Simulation summary

| formula | symmetry | case | theory | result | experiment |
|---|---|---|---|---|---|
| AlScO3 | Pnma, orthorhombic | - | CHGNet 0.3.0 (machine-learned potential) | volume 10.7 A^3/atom | volume = 9.30 Å³/atom (diffraction) |
| BiSbTe3 | - | 2D form | optB86b-vdW | ionisation energy 5.30 eV | - |
| OsSnS | Pmn21, orthorhombic | - | HSE06@PBE | calculated bandgap 0.94 eV | - |
| cubic strontium hafnate | - | - | PET-OMat-S (machine-learned potential) | VRH shear modulus G 97.83 GPa; polycrystalline Young's modulus (Hill) 244.3 GPa; elastic constant C11 335.9 GPa; elastic constant C12 75.23 GPa; elastic constant C44 80.62 GPa; isotropic Poisson ratio (VRH) 0.249 | SrHfO3 (orthorhombic perovskite, Pnma): shear modulus = 87.9 GPa (ceramic, 298 K, 91% dense, ultrasonic pulse-echo); SrHfO3 (perovskite, Pnma): Young's modulus = 220 GPa (polycrystal, 91% dense) |
| Sn2Si3Ge5 | I-4m2, tetragonal | - | PBE | calculated minimum direct band gap 0.177 eV | - |
| NbW2S6 | P-3m1, trigonal | at 3 GPa | rev-vdW-DF2 | DOS near EF (about ±0.2 eV) 0.454 states/eV per atom | - |
| MoFe2Al | I4/mmm, tetragonal | -1.5% biaxial strain in the (001) plane | PBE | magnetic moment 0.00 μB/atom | - |
| AlPO4 | I-4 | -2% biaxial strain in the (001) plane | GW (G0W0@PBE) | calculated minimum direct band gap 9.152 eV | - |